Compound  Symmetry  Case  Functional  Result  experiment
CSi3O8  C2/m  -  HSE06@PBE  calculated Eg (direct) 5.145 eV  -
ordered SnS1.25Se0.75  P3m1  at the lattice parameters of W4S5Se3  PBE+D3(BJ)  average nearest-neighbor distance ⟨dNN⟩ 2.578 Å; avg. NN distance at the Sn site (6 neighbors) 2.699 Å  -
TaTiSi4  F222  -  DFT-PBEsol  cell volume per atom 14.1 A^3/atom  -
B2 cobalt aluminide  -  uniaxially strained by +1.5% along [111]  SevenNet-0 (machine-learned potential)  cell volume per atom 11.7 A^3/atom  -
NiCuAl2  P4/mmm  +1% biaxial strain in (100), no Poisson relaxation  DFT-PBEsol  minimum optical phonon frequency ω_min at the Γ point (imaginary modes negative) 144.5 cm^-1  -
ordered Ga0.5Al1.5O3  R-3  -  HSE03  calculated Eg (direct) 6.416 eV  Ga0.5Al1.5O3 (alloy, R-3c): band gap 7.88 eV (film, XPS energy-loss onset)
YSc3InN5  I4mm  -  B3LYP  calculated energy band gap 1.66 eV  -
GeBi3SbSe7  P3m1  -  DFT (LDA)  cell volume per atom 25.8 A^3/atom  -
Ti4CrN3  P63/mmc  -  DFT-PBEsol  net magnetic moment μ 0.28 Bohr magnetons per atom  -
InOH  Fddd  -  HSE06@PBE  calculated energy band gap 3.00 eV  -
ZnSc2O4  Fd-3m  -  DFT (LDA)  orientationally averaged effective hole mass (harmonic average) 0.929 m₀  -
GeFe2O4  Fd-3m  +0.8% uniaxial strain along [111]  CHGNet 0.3.0 (machine-learned potential)  strain-induced change in total energy 0.233 meV per atom; σ_uniaxial (tensile > 0) 0.788 GPa  -
alpha-Ta2C  P-3m1  +2% biaxial strain in the (0001) plane, other dimensions held  DFT-PBEsol  average nearest-neighbor distance ⟨dNN⟩ 2.204 Å; d_min(Ta–first shell) 2.204 Å; largest Ta–ligand distance in the first coordination shell 2.204 Å  -
CdPb6Se2Te5  R3m  -  DFT-PBE  crystallographic density Dx 5.880 g/cm³; average nearest-neighbor distance ⟨dNN⟩ 3.001 Å; a 4.598 Å; unit cell dimension c 99.53 Å; avg. NN distance at the Pb site (4 neighbors) 3.130 Å  -
silver indium selenide  R-3m  -  DFT (LDA)  average DOS within approximately ±0.2 eV of the Fermi level 0.377 states/eV per atom; average electron speed at the Fermi level 4.944 10⁵ m/s  -
lithium tetraiodoaluminate  I41md  -  optB88-vdW  calculated energy band gap 1.16 eV  -